First-principles data

RuFe6 (space group C2/m), under uniaxial strain of -1.5% in the [010] direction
functional: DFT-LDA
calculated E_g: 0.00 eV

NbAl (space group R-3m)
functional: LAK
density of states N(E) averaged over approximately E_F ± 0.2 eV: 0.623 states/eV per atom
mean Fermi velocity ⟨v_F⟩: 4.994 10⁵ m/s

Pb3ZrTi2O9 (space group P4mm)
functional: GGA-PBEsol
formation energy per atom: -2.46 eV atom⁻¹

potassium niobium oxide (KNbO3) (space group Pm-3m), (110) biaxial strain, ε = -1.5%
functional: GGA-PBE
atomic volume: 12.8 Å3/atom
experiment: unstrained KNbO3 (P4mm): volume = 12.98 Å³/atom (diffraction)